First-principles data

We ran PET-OMAD-S (machine-learned potential) on BePb3Sn2Te6 in C2/m (remark: without LO-TO splitting) and found that its top zone-centre optical mode is 479 cm^-1.
When MoRu7 in Cmm2 is calculated with PET-OMat-S (machine-learned potential) (remark: without LO-TO splitting), the top zone-centre optical mode is 239 cm^-1.
We ran HSE06 hybrid DFT on Y4GaN5 in Immm (cell parameters taken from Sc4GaN5) (remark: without LO-TO splitting) and found that its top zone-centre optical mode is 783 cm^-1.
We ran PET-OMat-S (machine-learned potential) on CaMoSe4 in I41/a (on the lattice of SrMoSe4) (remark: without LO-TO splitting) and found that its top zone-centre optical mode is 326 cm^-1.
When Ca3PtAl3Sn2 in P-62m is calculated with DFT (PBEsol) (remark: without LO-TO splitting), the top zone-centre optical mode is 325 cm^-1.
When YAu2Si2 in I4/mmm is calculated with optPBE-vdW (remark: without LO-TO splitting), the top zone-centre optical mode is 471 cm^-1.
When defect chalcopyrite CdAl2Se4 in I-4 is calculated with r2SCAN meta-GGA (remark: without LO-TO splitting), the top zone-centre optical mode is 373 cm^-1.
We ran DFT (PBEsol) on CuIn3P2Te2 in P-4m2 (remark: without LO-TO splitting) and found that its top zone-centre optical mode is 304 cm^-1.
We ran SevenNet-0+D3(BJ) (machine-learned potential) on Hf3ZrO8 in P2/m (remark: without LO-TO splitting) and found that its top zone-centre optical mode is 748 cm^-1.
We ran HSE06 hybrid DFT on Ba2Zn2SiPb in P-6m2 (remark: without LO-TO splitting) and found that its top zone-centre optical mode is 213 cm^-1.
We ran PET-OMAD-S (machine-learned potential) on CuAl5 in Pmmm (remark: without LO-TO splitting) and found that its top zone-centre optical mode is 325 cm^-1.
When beta-InSe in P63/mmc (under uniaxial strain of -1% in the [11-20] direction) is calculated with HSE06+D3 (remark: without LO-TO splitting), the top zone-centre optical mode is 231 cm^-1. When unstrained InSe (P63/mmc) is measured, the highest zone-centre phonon is 227 cm⁻¹ (micro-Raman at room temperature).
We ran HSE06+D3 on Cl in R-3m (remark: without LO-TO splitting) and found that its top zone-centre optical mode is 572 cm^-1. Measurements on Cl (Cmce) find a highest zone-centre phonon of 539 cm⁻¹ (Raman spectroscopy).
When ZnSiS3 in R-3 is calculated with r2SCAN meta-GGA (remark: without LO-TO splitting), the top zone-centre optical mode is 482 cm^-1.
We ran PET-OMAD-S (machine-learned potential) on Ga3AlAsSb2P in Pm (remark: without LO-TO splitting) and found that its top zone-centre optical mode is 397 cm^-1.
We ran MACE-MPA-0 (machine-learned potential) on Al3NP2 in Imm2 (remark: without LO-TO splitting) and found that its top zone-centre optical mode is 594 cm^-1.